{"compound": "CoB2", "space_group": "P2_1/m, No. 11", "method": "r²SCAN", "bulk modulus B [GPa]": 265}
{"compound": "SnPbCa2Si2O10", "space_group": "P-1, No. 2", "method": "r²SCAN", "E_form [eV atom⁻¹]": -2.57}
{"compound": "OsSi2P4", "space_group": "Cm, No. 8", "method": "an optimally tuned hybrid (PBE-based, with a spin-orbit correction)", "calculated smallest vertical gap minus fundamental gap at the optimally tuned hybrid level [eV]": 1.03}
{"compound": "Ga4CuLi3Si8O24", "space_group": "P1, No. 1", "method": "an optimally tuned hybrid with spin-orbit coupling", "calculated band gap [eV]": 5.54}
{"compound": "Dy2NCl3", "space_group": "Pbcn", "system": "(010) surface", "method": "r²SCAN+rVV10", "E_surf [J m⁻²]": 0.59}
{"compound": "Al4La3SrO12", "space_group": "P4/mmm, No. 123", "method": "r²SCAN", "remark": "the magnetic order is undecided", "net magnetic moment μ [μB per atom]": 0.05}
{"compound": "SnO2", "space_group": "Pbcn, No. 60", "lab value": "SnO2 (P42/mnm): band gap 3.6 eV (n-type); SnO2 (phase not stated): band gap 3.5 eV (approximate value, undoped n-type), density 6950 kg/m³ (tetragonal)", "method": "HSE06", "calculated smallest direct gap [eV]": 3.16, "calculated band gap including spin-orbit coupling [eV]": 3.16, "density [g/cm^3]": 7.01, "E_compound − E_competing phases [meV atom⁻¹]": 17}
{"compound": "(110) Cu2O surface", "space_group": "Ima2, No. 46", "method": "r²SCAN+U+rVV10", "remark": "may be polar", "E_surf [J m⁻²]": 1.19}
{"compound": "BeB2C2", "space_group": "P-3m1, No. 164", "method": "G0W0 from r²SCAN", "minimum direct band gap E_g (G0W0 on r2SCAN) [eV]": 2.56, "lowest direct bandgap relative to the fundamental bandgap (one-shot GW from r2SCAN) [eV]": 0.30}
{"compound": "(11-20) WSr3O6 surface", "space_group": "R-3, No. 148", "method": "r²SCAN", "remark": "from the mean of two faces 0.7 eV apart; about 0.3 eV less on a face of like energy", "semilocal IP [eV]": 4.77, "χ (semilocal DFT) [eV]": 1.08}
{"compound": "ZnK2O2", "space_group": "I4/mmm, No. 139", "lab value": "ZnK2O2 (Ibam): density 3.45 g/cm³ (single crystal, X-ray density)", "method": "revTPSS", "density [g/cm^3]": 2.84}
{"compound": "Cs2Cd3S4", "space_group": "Pnma", "system": "(100) surface", "method": "r²SCAN+rVV10", "E_vac − E_VBM [eV]": 3.22}
{"compound": "SnMgLiNaSe4", "space_group": "P2_1, No. 4", "method": "r²SCAN+rVV10", "bulk modulus B [GPa]": 31}
{"compound": "Mn4H17P9O23", "space_group": "P1, No. 1", "method": "r²SCAN+U+rVV10", "volume per atom [Å³/atom]": 11.8}
{"compound": "(100) Mo12Fe7TlO48 surface", "space_group": "P1, No. 1", "system": "on: cation", "method": "r²SCAN+U", "H2O adsorption energy at a metal or metalloid cation site [eV]": -0.97, "NH3 adsorption energy at a metal or metalloid cation site [eV]": -1.40, "H2O adsorption energy minus NH3 adsorption energy on a metal/metalloid cation [eV]": 0.43}
{"compound": "(0001) AlHf2N MAX phase surface", "method": "the study of adsorption in HSE06 (starting from r²SCAN's structures)", "N adsorption energy (HSE06) [eV]": -2.96}
{"compound": "Ga6CuCa", "space_group": "P4/mmm, No. 123", "method": "r²SCAN+rVV10", "E_form [eV atom⁻¹]": -0.32}
{"compound": "tetragonal Na3PS4", "space_group": "P-42_1c, No. 114", "lab value": "volume 21.44 Å³/atom (300 K, diffraction)", "method": "HSE06", "volume per atom [Å³/atom]": 21.6}
{"compound": "PbCa3Se4", "space_group": "P2/c, No. 13", "method": "r²SCAN", "volume per atom [Å³/atom]": 27.1}
{"compound": "Hf2TaN3", "space_group": "P-3m1", "method": "r²SCAN", "Wulff-averaged surface energy [J m⁻²]": 1.51, "percentage of total facet area from the dominant form in the equilibrium morphology [%]": 81, "flatness of the equilibrium crystal shape": 1.02, "elongation of the equilibrium crystal habit": 1, "Wulff shape sphericity Ψ": 0.84, "formation energy of a 5-nanometer particle [eV atom⁻¹]": -1.433}
{"compound": "Zn7Ge(SH)8Cl8", "space_group": "P1", "method": "r²SCAN", "ε_STH − ε_VBM [eV]": 2.38, "hole self-trapping energy [eV]": 1.05}
{"compound": "(110) half-Heusler IrNbGe surface", "method": "r²SCAN", "E_surf [J m⁻²]": 2.47}
{"compound": "La2C3O9", "space_group": "R-3c, No. 167", "method": "HSE06", "net magnetic moment μ [μB per atom]": 0.00}
{"compound": "Al7Ga4Cu3O18", "space_group": "C2/m, No. 12", "method": "r²SCAN", "energy separation to the next conduction band at the CBM [eV]": 1.36, "closest approach in energy of the top valence band to the next lower band around the VBM [eV]": 0.00, "minimum eigenvalue of the hole effective-mass tensor [m₀]": 2.27, "energy separation between the VBM and the opposite-spin valence band edge [eV]": 0.00, "separation ΔE between the top valence band and the next lower band at the hole band edge [eV]": 0.00}